DFT results

crystal, space group, functional, electron-phonon coupling λ, experimental value
tetragonal Ca-La-Sn compound CaLa5Sn2, I4/mmm, linear response in PBEsol, 0.79, -
tetragonal yttrium zirconium copper silicide YZrCu4Si4, P4/mmm, linear response in PBEsol, 0.19, -
Pt4Zn3Ge5, P-43m, linear response in r²SCAN, 0.85, -
hexagonal palladium hydride PdH, P6_3mc, linear response in r²SCAN, 0.54, -
tetragonal radium palladium phosphide RaPd2P, P4/nmm, linear response in PBEsol, 0.53, -
cubic barium tantalum oxide BaTaO3, Pm-3m, linear response in r²SCAN, 0.22, -
hexagonal titanium nitride TiN, P6_3/mmc, linear response in PBEsol, 0.54, -
orthorhombic lanthanum telluride LaTe3, Cmcm, linear response in PBEsol, 0.56, -
cubic Ac-Au compound AcAu, Pm-3m, linear response in PBEsol, 0.62, -
MgTlIn2, P4/mmm, linear response in PBEsol, 0.71, -
ZrCuGeAs, P4/nmm, linear response in PBEsol, 0.13, -
tetragonal strontium platinum phosphide SrPt3P, P4mm, linear response in PBEsol, 0.87, -
Th2Ag, I4/mcm, linear response in PBEsol, 0.78, -
hexagonal Sc-Be compound ScBe5, P6/mmm, linear response in PBEsol, 0.32, -
rhombohedral Ti-Nb-Hg-In compound Ti3Nb3HgIn, R3, linear response in PBEsol, 1.23, -
tetragonal Ag-Au compound AgAu5, P4/mmm, linear response in PBEsol, 0.16, -
MgNi2Sn, Fm-3m, linear response in PBEsol, 0.31, -
hexagonal hafnium rhodium germanide HfRhGe, P-62m, linear response in r²SCAN, 0.72, "electron–phonon coupling constant = 0.49 (single crystal, by McMillan's formula, McMillan formula from measured Tc and Debye temperature)"
Ba5Tl2In3Pb, P-6m2, linear response in PBEsol, 0.49, -
La2Pd2Pb, P4/mbm, linear response in r²SCAN, 0.45, -
cubic terbium sulfide TbS, Fm-3m, linear response in r²SCAN, 0.70, -
trigonal silver mercury gallium oxide Ag3Hg2GaO2, P-3m1, linear response in PBEsol, 0.28, -
cubic Nb-Re compound NbRe, Pm-3m, linear response in PBEsol, 0.15, -
hexagonal antiperovskite Ba3NNa, -, linear response in r²SCAN, 0.24, -
cubic magnesium tantalum carbide MgTa3C4, Pm-3m, linear response in PBEsol, 0.60, -
dyscrasite (Ag3Sb), Pmm2, linear response in PBEsol, 0.61, -
HfVSi, P4/nmm, linear response in PBEsol, 0.23, -
orthorhombic Li-Zn-Al compound LiZn2Al, Pmmn, linear response in PBEsol, 0.25, -
hexagonal La-Pt-Sn compound LaPtSn, P-62m, linear response in PBEsol, 0.18, -
hexagonal ordered Ba0.75Sr0.25, P6_3/mmc, linear response in PBEsol, 0.44, -
AcAgBi2, P4/nmm, linear response in PBEsol, 0.48, -
tetragonal K-Hg-In compound KHg2In2, I4/mmm, linear response in PBEsol, 0.77, -